Calculated properties

| crystal | symmetry | functional | atomic volume [A^3/atom] | measured |
|---|---|---|---|---|
| molybdenum diboride | No. 194 | DFT-PBE | 9 | MoB2 (P6/mmm): volume 8.14 Å³/atom (diffraction) |